Computed values

WHfS3Se (space group P3m1)
functional: PBE+D3(BJ)
mean atomic volume: 19.9 Å^3/atom

BaSrNiWO6 (space group F-43m), +1.6% uniaxial strain along [001]
functional: PET-OMat-S (machine-learned potential)
mean atomic volume: 13.4 Å^3/atom

B1 ScN, -3% biaxial strain in the (001) plane
functional: LDA
mean atomic volume: 10.4 Å^3/atom
lab value: unstrained ScN (Fm-3m): volume = 10.94 Å³/atom (diffraction)

CsSnBrI2 perovskite (space group P4/mmm)
functional: r²SCAN
mean atomic volume: 45.5 Å^3/atom

GeScSb3S7 (space group P3m1), -2% uniaxial strain along [0001]
functional: rVV10
mean atomic volume: 23.4 Å^3/atom

SnSi4Ge5 (space group Cm)
functional: GGA-PBEsol
mean atomic volume: 22.5 Å^3/atom

HfVWN3 (space group P3m1), at 4.5 GPa
functional: MACE-MPA-0 (machine-learned potential)
mean atomic volume: 10.2 Å^3/atom

Cd5HgS2Se4 (space group P3m1)
functional: LDA
mean atomic volume: 26.4 Å^3/atom

Sc2CoIrO6 (space group C2/m)
functional: GGA-PBE
mean atomic volume: 10.6 Å^3/atom

fcc Co
functional: LDA
mean atomic volume: 10.1 Å^3/atom
lab value: volume = 11.13 Å³/atom (291 K, diffraction)

WMoO6 (space group Pmm2), -0.75% uniaxial strain along [001]
functional: LDA
mean atomic volume: 13.5 Å^3/atom

Au4PbGeP4 (space group Amm2), +0.75% biaxial strain in the (010) plane
functional: GGA-PBE
mean atomic volume: 21.1 Å^3/atom